At the DFT-PBEsol level, HfAg2In (Fm-3m, cubic) (on the lattice of HfCu2In) shows a density of states within about 0.2 eV of the Fermi level of 0.297 states/eV per atom and a mean Fermi velocity of 7.792 10⁵ m/s.
According to WC, NiCoSi2 (P4/mmm) has a density of states within about 0.2 eV of the Fermi level of 0.523 states/eV per atom and a mean Fermi velocity of 3.999 10⁵ m/s.
At the DFT-r2SCAN level, NbIr (Pmma) shows a density of states within about 0.2 eV of the Fermi level of 0.904 states/eV per atom, a mean Fermi velocity of 4.383 10⁵ m/s, a Drude plasma energy (mean over directions) of 6.424 eV and a resistivity times mean free path, ρλ (mean over directions) of 7.054 10⁻¹⁶ Ω m².
According to DFT-PBEsol, rock-salt LaP (Fm-3m) (at 2 GPa) has a density of states within about 0.2 eV of the Fermi level of 0.138 states/eV per atom, a shear modulus (Hill average) of 47.99 GPa, a Young's modulus (Hill average) of 121.3 GPa, an elastic constant C11 of 200.3 GPa, an elastic constant C12 of 28.30 GPa and an elastic constant C44 of 31.79 GPa.
According to PW91, ZrTaSi2 (P4/mmm, tetragonal) has a density of states within about 0.2 eV of the Fermi level of 0.540 states/eV per atom and a mean Fermi velocity of 4.442 10⁵ m/s.
At the DFT-r2SCAN level, fluorite-type CoSi2 (Fm-3m) (at 2 GPa) shows a density of states within about 0.2 eV of the Fermi level of 0.318 states/eV per atom, a mean Fermi velocity of 7.907 10⁵ m/s, a Drude plasma energy (mean over directions) of 6.590 eV and a resistivity times mean free path, ρλ (mean over directions) of 9.277 10⁻¹⁶ Ω m². As measured, CoSi2 (Fm-3m) at ambient pressure has a plasma energy of 5.8 eV (optical).
At the optB88-vdW level, B2 YAu (Pm-3m) shows a density of states within about 0.2 eV of the Fermi level of 0.593 states/eV per atom and a mean Fermi velocity of 6.121 10⁵ m/s.
At the DFT-PBEsol level, body-centered cubic Nb (at 4 GPa) shows a density of states within about 0.2 eV of the Fermi level of 1.490 states/eV per atom and a mean Fermi velocity of 5.743 10⁵ m/s.
At the DFT-PBE level, PdNiSi4 (P4/mmm) (on the lattice of CoNiSi4) shows a density of states within about 0.2 eV of the Fermi level of 0.269 states/eV per atom.
According to r2SCAN+SOC, HfTaNbN3 (I4mm) has a density of states within about 0.2 eV of the Fermi level of 0.315 states/eV per atom.
At the PW91 level, L12 PtCu3 (at 3 GPa) (remark: doubtful) shows a density of states within about 0.2 eV of the Fermi level of 0.425 states/eV per atom and a mean Fermi velocity of 5.559 10⁵ m/s.
According to DFT-r2SCAN, rock-salt CdTe has a density of states within about 0.2 eV of the Fermi level of 0.339 states/eV per atom and a mean Fermi velocity of 5.115 10⁵ m/s.
According to DFT-PBE, cubic ReO3 (-2.4% biaxial strain in the (001) plane) (remark: doubtful) has a density of states within about 0.2 eV of the Fermi level of 0.204 states/eV per atom.
According to DFT-PBEsol, rock-salt ZrN (Fm-3m) has a density of states within about 0.2 eV of the Fermi level of 0.321 states/eV per atom, a mean Fermi velocity of 10.48 10⁵ m/s, a shear modulus (Hill average) of 159.3 GPa, a Young's modulus (Hill average) of 399.4 GPa, an elastic constant C11 of 577.8 GPa and an elastic constant C12 of 115.7 GPa. Measurements on ZrN (Fm-3m) find a shear modulus of 160 GPa, a Young's modulus of 510 GPa (fcc), a C11 of 471 GPa (295 K, neutron scattering) and a C12 of 88 GPa (295 K, neutron scattering).
At the DFT-PBE level, PtCuAl2 (P2/m, monoclinic) shows a density of states within about 0.2 eV of the Fermi level of 0.325 states/eV per atom, a mean Fermi velocity of 7.330 10⁵ m/s, a shear modulus (Hill average) of 54.01 GPa, a Young's modulus (Hill average) of 144.1 GPa, a Poisson's ratio (Hill average) of 0.334 and a longitudinal speed of sound in a polycrystal of 4.899 km/s.
At the DFT-PBE level, Mg2Ni3N (R-3m) shows a density of states within about 0.2 eV of the Fermi level of 0.506 states/eV per atom.
At the optB88-vdW level, TiWIrAl (F-43m, cubic) shows a density of states within about 0.2 eV of the Fermi level of 1.077 states/eV per atom and a mean Fermi velocity of 3.137 10⁵ m/s.
According to vdW-DF2, CaIr2 (Fd-3m, cubic) (on the lattice of SrIr2) has a density of states within about 0.2 eV of the Fermi level of 1.200 states/eV per atom.
At the AM05+SOC level, ZrTiN (Pmn21) shows a density of states within about 0.2 eV of the Fermi level of 0.502 states/eV per atom.
According to DFT-PBEsol, NaZnSb (P4/nmm, tetragonal) (at 3 GPa) has a density of states within about 0.2 eV of the Fermi level of 0.087 states/eV per atom, a Drude plasma energy (mean over directions) of 1.718 eV, a Drude plasma energy (in the basal plane) of 2.066 eV, a Drude plasma energy (along c) of 0.563 eV, a resistivity times mean free path, ρλ (mean over directions) of 90.16 10⁻¹⁶ Ω m² and a resistivity times mean free path, ρλ (in the basal plane) of 64.96 10⁻¹⁶ Ω m².
At the DFT-PBEsol level, MoRh3 (P-6m2, hexagonal) shows a density of states within about 0.2 eV of the Fermi level of 1.133 states/eV per atom, a mean Fermi velocity of 3.596 10⁵ m/s, a Drude plasma energy (mean over directions) of 6.194 eV, a Drude plasma energy (in the basal plane) of 6.895 eV, a Drude plasma energy (along c) of 4.474 eV and a resistivity times mean free path, ρλ (mean over directions) of 6.378 10⁻¹⁶ Ω m².
According to DFT-r2SCAN, AlB2-type ScB2 (P6/mmm, hexagonal) (at 1.5 GPa) has a density of states within about 0.2 eV of the Fermi level of 0.279 states/eV per atom, a mean Fermi velocity of 6.330 10⁵ m/s, a Drude plasma energy (mean over directions) of 5.612 eV, a Drude plasma energy (in the basal plane) of 5.738 eV, a Drude plasma energy (along c) of 5.349 eV and a resistivity times mean free path, ρλ (mean over directions) of 10.48 10⁻¹⁶ Ω m².
According to DFT-r2SCAN, WMo2 (I4/mmm, tetragonal) has a density of states within about 0.2 eV of the Fermi level of 0.514 states/eV per atom, a mean Fermi velocity of 7.518 10⁵ m/s, a Drude plasma energy (mean over directions) of 7.987 eV, a Drude plasma energy (in the basal plane) of 7.948 eV, a Drude plasma energy (along c) of 8.065 eV and a resistivity times mean free path, ρλ (mean over directions) of 7.117 10⁻¹⁶ Ω m².
According to DFT-PBEsol, HfTiN2 (P-6m2) has a density of states within about 0.2 eV of the Fermi level of 0.270 states/eV per atom, a shear modulus (Hill average) of 158.1 GPa, a Young's modulus (Hill average) of 399.1 GPa, an elastic constant C11 of 540.6 GPa, an elastic constant C12 of 155.9 GPa and an elastic constant C13 of 128.9 GPa.